Q: What does HSE give for Sn2H2Cl4 (P21/c)?
A: The theoretical direct gap Eg,dir is 4.395 eV and the hole effective mass mh* harmonically averaged over directions is 1.895 m₀.

Task: estimate the HSE result for SnAg2MgSe4 (I-42m).
Answer: theoretical direct gap Eg,dir 1.030 eV

Task: estimate the HSE result for Li2SrO2 (P-3m1).
Answer: theoretical direct gap Eg,dir 6.010 eV

Task: estimate the r2SCAN0 result for Ta2Sr2O7 (Cmcm).
Answer: theoretical direct gap Eg,dir 5.449 eV
Experiment gives it a band gap of 4.6 eV.

Q: What does GGA-PBEsol give for RbSeO2F (P21/m)?
A: The theoretical direct gap Eg,dir is 3.319 eV.

Q: What does GGA-PBEsol give for Zn4Pb4Se2Te3S3 (Pm) (lattice fixed to that of Pb4Sn4Se2Te3S3) (remark: doubtful: a control may not isolate what it is meant to, or may not be quite as described)?
A: The theoretical direct gap Eg,dir is 0.709 eV.

Task: estimate the HSE result for post-perovskite Al2O3 (at a pressure of 3 GPa).
Answer: theoretical direct gap Eg,dir 6.683 eV
When Al2O3 (hR10, R-3c) at ambient pressure is measured, the band gap is 8.7 eV (ceramic, >99% purity).

Q: What does r2SCANh give for gamma-GaSe?
A: The theoretical direct gap Eg,dir is 1.966 eV.
As measured, it has a band gap of 2.0 eV.